Q: What does GGA-PBEsol give for Np2Se5 (space group P42/nmc)?
A: The volume is 21.5 Å³ per atom.
As measured, it has a volume of 22.57 Å³/atom (100 K, diffraction).

Task: estimate the HSE result for the (001) surface of orthorhombic AuMgSr (space group Pnma) (17.8 Å film) (remark: doubtful: it includes the strain energy of another functional's geometry).
Answer: surface energy 0.65 J/m²

Task: estimate the GGA-PBEsol result for a neutral titanium-site vacancy in orthorhombic Mg2O7SrTi2 (space group Imm2) (24-atom cell, from the pure elements).
Answer: formation energy 15.06 eV

Q: What does GGA-PBEsol give for a germanium substitutional on copper in orthorhombic Cu2La2O5 (space group Pbam) (1 in 8)?
A: The density of states within about 0.4 eV of the Fermi level is 0.188 states/eV per atom.

Task: estimate the r²SCAN result for a selenium substitutional on phosphorus in hexagonal AsHfPTi (space group P6_3mc) (1 in 8).
Answer: density of states within about 0.4 eV of the Fermi level 0.350 states/eV per atom

Task: estimate the r²SCAN result for a lutetium substitutional on scandium in tetragonal Al8NiSc2 (space group P4/mmm) (1 in 8).
Answer: density of states within about 0.4 eV of the Fermi level 0.301 states/eV per atom

Q: What does r²SCAN give for the (100) surface of tetragonal PtRuW2 (space group I4/mmm) (7.8 Å film)?
A: The calculated band gap is 0.00 eV.

Q: What does rev-vdW-DF2 give for a neutral Se-on-W antisite (site 3 of 3) in W2SeTe3 (space group P-6m2) (48-atom cell, from the pure elements) (remark: doubtful: it includes the strain energy of another functional's geometry)?
A: The formation energy is 1.83 eV.

Task: estimate the r²SCAN result for the (0001) surface of rhombohedral Mo2TaW2 (space group R-3m) (9.1 Å film).
Answer: density of states within about 0.2 eV of the Fermi level 0.791 states/eV per atom

Q: What does r²SCAN give for a neutral Sc vacancy (next to 6 Al, 2 In and 6 Sc) in Sc6InAl5 (space group Immm) (24-atom cell)?
A: The density of states within about 0.4 eV of the Fermi level is 0.566 states/eV per atom.

Task: estimate the r²SCAN result for a neutral platinum-site vacancy (5-fold site) in tetragonal Al4La2NiPt3 (space group P-4m2) (30-atom cell).
Answer: density of states within about 0.4 eV of the Fermi level 0.690 states/eV per atom

Task: estimate the HSE result for a germanium substitutional on titanium in cubic perovskite strontium titanate (1 in 8).
Answer: calculated widest gap near the Fermi level 3.382 eV and calculated gap between filled and empty levels 3.382 eV
In experiments on undoped SrTiO3 (perovskite, Pm-3m), the band gap is 3.27 eV.

Task: estimate the r²SCAN result for a neutral F vacancy in Rb2SiH5F (space group I4mm) (36-atom cell).
Answer: mean outward shift of the defect site's first shell of neighbours -0.106 Å and largest shift of a host atom 0.117 Å

Q: What does MS-B86bl give for a neutral Te interstitial in As2Te5 (space group C2/m) (35-atom cell, Te-rich) (remark: doubtful: it includes the strain energy of another functional's geometry)?
A: The formation energy is 1.13 eV.

Q: What does OFR2 give for rhombohedral AlLa2Rh3 (space group R-3m)?
A: The density of states within about 0.4 eV of the Fermi level is 0.440 states/eV per atom.

Task: estimate the r²SCAN result for tetragonal CuMo4Nb5 (space group P4/mmm).
Answer: density of states within about 0.2 eV of the Fermi level 0.725 states/eV per atom

Q: What does GGA-PBEsol give for an oxygen substitutional on bromine in orthorhombic Br2Cl2Cs2Pt (space group Pmm2) (1 in 8)?
A: The calculated gap between filled and empty levels is 0.198 eV.

Q: What does r²SCAN give for a copper substitutional on nickel in tetragonal InNi2O4 (space group I4_1/amd) (1 in 8) (remark: doubtful)?
A: The density of states within about 0.4 eV of the Fermi level is 0.336 states/eV per atom, the spin polarisation near the Fermi level is 96.14 %, the net spin moment of the cell is 9 μB and the largest spin moment on one atom is 1.403 μB.

Q: What does HSE give for a gallium substitutional on zinc in tetragonal As4In2SnZn (space group I-42m) (1 in 4) (remark: doubtful: it includes the strain energy of another functional's geometry)?
A: The substitution energy is 0.66 eV.

Q: What does TASK give for a neutral native nickel interstitial in cubic BiLaNi (space group F-43m) (24-atom cell)?
A: The calculated gap between filled and empty levels is 0.000 eV.

Task: estimate the HSE result for a titanium substitutional on hafnium in hexagonal CuHfSn (space group P6_3mc) (1 in 12).
Answer: substitution energy 0.29 eV

Task: estimate the LDA result for monoclinic Cs2NiP2S6 (space group P2_1/c).
Answer: calculated gap between filled and empty levels 0.258 eV

Task: estimate the HISS result for a cadmium substitutional on silver in orthorhombic Ag2Cu3Pt (space group Pmmm) (1 in 12).
Answer: density of states within about 0.4 eV of the Fermi level 0.229 states/eV per atom

Task: estimate the GGA-PBEsol result for MgCdZn2SeS3 (space group Cm).
Answer: mean distance from S to its 4 nearest neighbours 2.415 Å and mean distance from Se to its 4 nearest neighbours 2.504 Å